HSEsol run on CaMg15Te8S8 in No. 5 finished: calculated electronic band gap = 3.3 eV
r²SCAN+rVV10 run on Ca3Au4 in R-3 finished: mass per unit volume = 9.49 g/cc, energy relative to competing phases = 4 meV per atom, cohesive energy per atom = 3.91 eV per atom, total DOS at the Fermi energy = 0.38 per eV per atom
RPBE run on Fe2MoAl (110) in No. 225 (remark: on (110), next to Fe and Mo) finished: dissociative chemisorption energy of H2O with fragments on neighbouring sites at the RPBE level = -0.83 eV
r2SCAN meta-GGA run on C15 CaPt2 (211) in No. 227 finished: γ_surf = 1.5 J m⁻²
r2SCAN meta-GGA run on beta-Si3N4 in P63/m, no spin finished: volume per atom = 10 A^3/atom [experiment: Si3N4 (P63/m): volume 10.39 Å³/atom (150 K, diffraction)]
r²SCAN+rVV10 run on NaCaBr3 in R-3, (0001) surface finished: electron affinity E_ea calculated with a semilocal XC functional = 3.28 eV, semilocal ionization energy = 8.60 eV
r²SCAN+rVV10 run on Y2N (10-17) in No. 166 finished: γ_surf = 1.3 J m⁻²
HSE06+D3 run on Sc2Te5O13 in No. 2 finished: magnetic moment = 0.0 μ_B/atom